Calculated properties

rhombohedral strontium hafnium fluoride (SrHfF$_6$) [R$\bar{3}$m] (lattice parameters set to SrTiF$_6$ values) was studied in PBEsol, where its static dielectric constant equals 14.7.
monoclinic Zr$_2$PbGeS$_6$Se$_2$ [Cm] was studied in PET-OMat-S+D3(BJ) (machine-learned potential), where its ΔE$_f$ equals -0.93 eV per atom.
tetragonal Cu$_5$Sn$_2$ intermetallic [P4/mmm] (lattice parameters set to Pt$_5$Sn$_2$ values) was studied in WC, where its calculated E$_{gap}$ equals 0.00 eV.
Within HSE06, tetragonal Ag$_2$AuCu intermetallic [P4/mmm] is found to have a calculated E$_{gap}$ of 0.00 eV.
Within PET-MAD-S 1.6 (machine-learned potential), orthorhombic hafnium digermanide [Cmcm] (-1.5% equibiaxial strain in (001)) is found to have a total energy per atom referenced to zero strain of 4.592 meV per atom and an average of the two in-plane principal stresses (tension taken as positive) of -2.755 GPa.
K4CdAsP [R3m] was studied in r2SCAN+rVV10, where its ΔE$_f$ equals -0.49 eV per atom.
V3AuCu [I4mm] was studied in MS-B86bl, where its calculated E$_{gap}$ equals 0.00 eV.
delafossite copper aluminum oxide [R$\bar{3}$m] (-1% equibiaxial strain in (11$\bar{2}$0)) was studied in PET-MAD-S 1.6 (machine-learned potential), where its total energy per atom referenced to zero strain equals 3.007 meV per atom and its average of the two in-plane principal stresses (tension taken as positive) equals -4.995 GPa.
Within r2SCAN, cubic Si$_3$As$_4$ [Fd$\bar{3}$m] is found to have a density ρ of 4.596 g/cc, a mean nearest-neighbour (NN) spacing of 2.434 Å, a lattice constant a of 10.35 Å and a ⟨d⟩ from the As site to its 4 NNs of 2.474 Å.
Within HSE06, tetragonal Sr$_3$AsFBr$_2$ [P4/mmm] is found to have an elastic constant C$_{13}$ of 9.02 GPa, an elastic constant C$_{33}$ of 71.71 GPa, an elastic constant C$_{44}$ of 14.90 GPa, an isotropic Poisson ratio (VRH) of 0.231, a longitudinal sound speed in the polycrystalline material of 4.040 km/s and a polycrystalline shear wave velocity of 2.390 km/s.
Within optB88-vdW, hexagonal magnesium molybdenum nitride (MgMoN$_2$) [P6$_3$/mmc] (+2% equibiaxial strain in (0001)) is found to have an average volume per atom of 10.3 Å^3/atom. As measured, unstrained MgMoN2 (P63/mmc) has a volume of 9.68 Å³/atom (298 K, diffraction).
Within PET-MAD-S 1.6 (machine-learned potential), Cd2AsI [I-42d] is found to have an elastic constant C$_{44}$ of 13.56 GPa, an isotropic Poisson ratio (VRH) of 0.344, a longitudinal sound speed in the polycrystalline material of 2.896 km/s, a polycrystalline shear wave velocity of 1.413 km/s and an elastic Debye temperature θ$_D$ of 145.7 K.
Within BEEF-vdW, trigonal strontium zinc oxide [P3$_1$21] is found to have a calculated direct gap E$_g$,dir of 2.311 eV. When SrZnO2 (Pnma) is measured, the band gap is 3.95 eV (nanostructure, optical absorption edge).
orthorhombic Al$_2$Ga$_2$As$_3$Sb [Amm2] was studied in r2SCAN+SOC, where its average volume per atom equals 24.4 Å^3/atom.
Within r2SCAN, BaAg2SiSe2Te2 [C2] (remark: without LO-TO splitting) is found to have a highest Γ-point phonon frequency of 411 cm⁻¹.
orthorhombic Cs$_2$CaICl$_3$ [Immm] was studied in r2SCAN, where its average nearest-neighbor distance for chlorine atoms equals 2.725 Å.
Zr4AsP3Te2Se2 [P1] was studied in PBEsol, where its ΔE$_f$ equals -1.07 eV per atom.
Within revM06, trigonal GaAl$_3$AsSb$_3$ [P3m1] (ε_[0001] = +2.4%, uniaxial) is found to have a calculated direct gap E$_g$,dir of 1.630 eV, a total energy per atom referenced to zero strain of 4.456 meV per atom and a uniaxial normal stress (compression negative) of 2.517 GPa.
Within rVV10, triclinic BiSbS$_2$Br$_2$ [P$\bar{1}$] is found to have an orientationally averaged effective hole mass (harmonic average) of 0.906 mₑ, an isotropic shear modulus μ (Hill approximation) of 11.83 GPa, a modulus of elasticity (Hill average) of 30.64 GPa, a highest phonon frequency at q = 0 for the cell used in the calculation of 292.8 cm⁻¹, a SbSBr–BiSBr mixing energy (C2/m endmembers as reference) of -6.459 meV per atom and an isotropic Poisson ratio (VRH) of 0.295.
Within OFR2, trigonal Ta$_2$WSiC$_4$ [P3m1] (+1.6% equibiaxial strain in (0001)) is found to have a D(E) averaged from about 0.2 eV below to about 0.2 eV above E$_F$ of 0.513 states/eV per atom, a total energy per atom referenced to zero strain of 5.932 meV per atom and an average of the two in-plane principal stresses (tension taken as positive) of 4.567 GPa.
Within r2SCAN, TiPd2 [I4/mmm] is found to have a lattice constant a of 3.247 Å, a length of lattice vector c of 8.668 Å, a density ρ of 9.476 g/cc, a mean nearest-neighbour (NN) spacing of 2.670 Å, a minimum first-shell distance around Pd of 2.670 Å and a maximum first-shell Pd–neighbour separation r$_{max}$ of 3.247 Å. Experimentally, TiPd2 (I4/mmm) has a = 3.24, c = 8.48 Å (MoSi2 type).
monoclinic Ca$_2$CrSbO$_6$ [C2/m] was studied in PBEsol, where its ΔE$_f$ equals -2.32 eV per atom.
Within r2SCAN, orthorhombic barium zincate [Cmcm] ((010) in-plane biaxial strain of +2%, no out-of-plane cell relaxation) is found to have a static dielectric constant of 19.8.
Within r2SCAN-L, tetragonal strontium ruthenium rhodium germanide (Sr$_2$RuRhGe$_2$) [P$\bar{4}$m2] is found to have a D(E) averaged from about 0.2 eV below to about 0.2 eV above E$_F$ of 0.567 states/eV per atom.
Ga6P2As3Sb [P-4m2] (+3% biaxial strain in the (001) plane) was studied in SevenNet-0 (machine-learned potential), where its lowest zone-center optical phonon frequency (negative if imaginary) equals 42.66 cm⁻¹.
Within MS1, AgCu2Al4 [I4/mmm] is found to have a D(E) averaged from about 0.2 eV below to about 0.2 eV above E$_F$ of 0.299 states/eV per atom.
Within WC, cubic MgRhPdZn intermetallic [F$\bar{4}$3m] is found to have a D(E) averaged from about 0.2 eV below to about 0.2 eV above E$_F$ of 0.305 states/eV per atom and an average v$_F$ of 6.639 10⁵ m/s.
YInO3 [Pnma] was studied in r2SCAN, where its calculated E$_{gap}$ equals 3.43 eV. In the lab, YInO3 (P63cm) shows a band gap of 3.8 eV (powder, diffuse reflectance edge).
Within BLYP, monoclinic Nb$_4$CN$_3$ [P2/m] is found to have a D(E) averaged from about 0.2 eV below to about 0.2 eV above E$_F$ of 0.375 states/eV per atom.
monoclinic ruthenium monosilicide [P2$_1$/c] (lattice parameters set to CoSi values) was studied in HSE06, where its calculated E$_{gap}$ equals 0.00 eV. As measured, unstrained RuSi (P213) has a band gap of 0.31 eV (activated resistivity).
monoclinic CsSnCl$_2$Br [Cm] was studied in SOGGA, where its ΔE$_f$ equals -1.41 eV per atom.
Within PBEsol, orthorhombic magnesium titanate [Cmcm] (lattice parameters set to MgSiO$_3$ values) (remark: without LO-TO splitting) is found to have a highest Γ-point phonon frequency of 873 cm⁻¹. Experiment gives unstrained MgTiO3 (R-3) a highest zone-centre phonon of 714 cm⁻¹ (powder, 293 K, Raman spectroscopy).